First-principles data

ZrPd3In2 in P-3m1 by DFT-r2SCAN -> volume 17.7 Å3/atom
Ba2DyReO6 in Fm-3m by DFT-r2SCAN -> volume 14.7 Å3/atom
SrIr3B2 in P6/mmm by DFT-r2SCAN -> volume 13.7 Å3/atom
CdTiO3 in Pna21 by DFT-HSE06 -> volume 11.0 Å3/atom; vs experimental value: volume 11.03 Å³/atom (diffraction)